Computed values

With r2SCAN+SOC, we obtain for orthorhombic Mo3 Nb1 (Immm, no. 71) (remark: doubtful: it includes the strain energy of another functional's geometry) a ΔHf of -0.09 eV atom⁻¹.
With DFT (PBEsol), we obtain for rhombohedral B5 Bi2 P2 Sb1 (R3m, no. 160) ((11-20) biaxial strain, ε = -3.6%) a strain-induced change in total energy of 36.36 meV/atom and an average in-plane normal stress (+ tensile, − compressive) of -10.33 GPa.
In experiments on InSb (F-43m), the shear modulus is 22.1 GPa (isotropic average of measured elastic constants). In experiments on InSb (zincblende, F-43m), the Young's modulus is 61.9 GPa (isotropic polycrystal average). With DFT (PBEsol), we obtain for wurtzite indium antimonide (P63mc, no. 186) a modulus of rigidity (Hill average) of 19.84 GPa, a polycrystalline Young's modulus (Hill) of 51.52 GPa, an elastic stiffness coefficient c11 of 71.20 GPa, an elastic stiffness coefficient c12 of 31.44 GPa, an elastic stiffness coefficient c13 of 23.60 GPa and an elastic stiffness coefficient c33 of 83.49 GPa.
With DFT (PBEsol), we obtain for La4Zn4Al3In (Pm) a DOS within ~0.4 eV of EF of 0.619 states/eV per atom.
With DFT-LDA, we obtain for rhombohedral Mg1 Ru4 Ti3 (R-3m, no. 166) a calculated VBM–CBM gap of 0.00 eV.
With TASK, we obtain for rhombohedral O6 Sb1 Y1 Zn2 (R3, no. 146) (remark: doubtful) a reciprocal of the direction-averaged inverse hole effective mass of 4.787 m₀.
With LAK, we obtain for Hf3Ru4Al (R-3m) (remark: doubtful: it includes the strain energy of another functional's geometry) a ΔHf of -0.91 eV atom⁻¹.
With HSE06 hybrid DFT, we obtain for Ba4ZnCuF12 (C2/m) a largest atomic spin magnetic moment of 0.829 μB.
With HSE06+D3(BJ), we obtain for monoclinic S4 Se1 Te3 W4 (Cm, no. 8) (ε_[010] = -1.6%, uniaxial) a calculated smallest direct gap of 0.585 eV.
With r2SCAN+rVV10, we obtain for tetragonal XeF2 (xenon difluoride) (I4/mmm, no. 139) (+1.5% [001] uniaxial strain, lateral dimensions fixed) a calculated smallest direct gap of 3.549 eV.
Calculations on monoclinic Cd2 Hf1 N4 Zr1 (P2/m, no. 10) with DFT (PBEsol) (remark: doubtful) yield a reciprocal of the direction-averaged inverse hole effective mass of 0.595 m₀.
With optB88-vdW, we obtain for monoclinic Se6 Ti2 V1 (C2/m, no. 12) a net magnetization of 0.12 Bohr magnetons per atom.
Calculations on monoclinic I3 In1 Zn1 (C2/m, no. 12) with optB88-vdW yield a calculated smallest direct gap of 2.660 eV.
With DFT-LDA, we obtain for orthorhombic Fe2 Pd3 (Cmcm, no. 63) (FM configuration) a calculated VBM–CBM gap of 0.00 eV.
With r2SCAN meta-GGA, we obtain for IrN2 (Pnnm) a DOS within ~0.2 eV of EF of 0.359 states/eV per atom.
With DFT (PBEsol), we obtain for trigonal O6 Sr1 Te1 Zr1 (P312, no. 149) (under 9 GPa) an absorption edge at α = 10 μm⁻¹ of 4.092 eV, a R(589 nm) of 12.53 %, a 589 nm refractive index of 2.096, an imaginary refractive index (589 nm) of 0.000, a 193 nm refractive index of 2.291 and an imaginary refractive index (193 nm) of 0.661.